First-principles data

[r²SCAN] alpha-Sn (space group Fd-3m): HV (empirical estimate) = 3.822 GPa, longitudinal acoustic velocity (polycrystalline average) = 3.724 km s⁻¹, shear sound speed (polycrystalline) = 2.131 km s⁻¹, Debye temperature derived from elastic moduli = 214.8 K; vs lab value: Debye temperature = 210 K (gray, calorimetric, low-temperature limit); Sn (I41/amd): Vickers hardness = 5 kgf/mm² (typical value), longitudinal speed of sound = 3380 m/s (293 K), transverse speed of sound = 1.67 km/s (polycrystal, 295 K)
[LDA] In4As3P (space group P-43m): HV (empirical estimate) = 4.283 GPa, longitudinal acoustic velocity (polycrystalline average) = 4.244 km s⁻¹, shear sound speed (polycrystalline) = 2.259 km s⁻¹, Debye temperature derived from elastic moduli = 251.4 K